| crystal | space group | case | theory | remark | static dielectric constant | experiment |
|---|---|---|---|---|---|---|
| BaLiSeF | P4/nmm, no. 129 | - | PBEsol | - | 11 | - |
| MgZn2O3 | I-4m2, no. 119 | under biaxial strain of +2% in the (110) plane, other dimensions fixed | PBEsol | doubtful | 9 | - |
| Mg2CdZnO4 | P3m1, no. 156 | +1.2% biaxial strain parallel to (0001) | PBEsol | doubtful | 9 | - |
| LiTcO4 | Cmcm, no. 63 | - | PBEsol | - | 8 | - |
| MgZrIrAl | F-43m | - | PBEsol | - | 37 | - |
| La2Ti2O7 | P2_1, no. 4 | - | r2SCAN | - | 60 | static permittivity 47 (ceramic, at 7.8 GHz) |
| YTiTaO6 | P-31c, no. 163 | - | PBEsol | - | 35 | YTiTaO6 (alloy, Pbcn): static permittivity 22.1 (98% dense, microwave post resonator) |
| CdZn3S3Se | Cm, no. 8 | - | PBEsol | - | 10 | - |
| Mg2CuAlSe4 | I-42m | - | PBEsol | - | 9 | - |
| Ca2Ti2SnO8 | C2/m, no. 12 | - | PBEsol | - | 28 | - |
| Al3P2As | P3m1, no. 156 | pressure: 1 GPa | PBEsol | - | 11 | - |
| NaScS2 | R-3m, no. 166 | uniaxial [11-20] strain of +1.5% | PBEsol | - | 16 | - |
| high-pressure UO3 | - | - | PBEsol | - | 27 | - |
| MgCdZnSe3 | Imm2, no. 44 | - | PBEsol | doubtful | 9 | - |
| NaAlW2O8 | P-3m1, no. 164 | - | PBEsol | - | 8 | - |
| NaLi2AcP2 | P-3m1, no. 164 | - | PBEsol | doubtful | 25 | - |
| BeHg3S4 | P-43m | - | PBEsol | doubtful | 20 | - |
| MgAl2GeN4 | I-42m, no. 121 | - | SG4 | - | 9 | - |
| CaSnCl6 | P312, no. 149 | - | PBEsol | - | 8 | - |
| Ag3NbSeTe3 | R3m, no. 160 | - | PBEsol | - | 8 | - |
| ordered Ga0.25Al0.75P | Pmm2, no. 25 | under biaxial strain of +1.5% in the (100) plane, other dimensions fixed | GAM | - | 10 | - |
| Sc6MoO12 | R-3, no. 148 | - | PBEsol | - | 39 | - |
| C12H30I4N2 | C2/m, no. 12 | pressure: 6 GPa | r2SCAN | - | 6 | - |
| PbBiAsSe5 | P-1 | - | PBEsol | doubtful | 49 | - |
| Zn2InPN4 | I-4, no. 82 | - | PBEsol | - | 11 | - |
| MgCdZn2Se2S2 | Cm, no. 8 | - | PBEsol | - | 9 | - |
| UCd2O5 | C2/c, no. 15 | under biaxial strain of +3% in the (001) plane, other dimensions fixed | r2SCAN | - | 16 | - |
| Sr2Se3 | P-1, no. 2 | - | PBEsol | doubtful | 22 | - |
| Sr2SH2 | I4/mmm | - | PBEsol | - | 13 | - |
| rock-salt TlCl | Fm-3m, no. 225 | -1% biaxial strain parallel to (110) | GAM | - | 19 | unstrained TlCl (CsCl type (B2), Pm-3m): static permittivity 32 (at 0.5-1 MHz) |
| GaAsS4 | I-4 | - | PBEsol | - | 10 | - |
| Pb2FeH6 | Fm-3m, no. 225 | - | PBEsol | doubtful | 104 | - |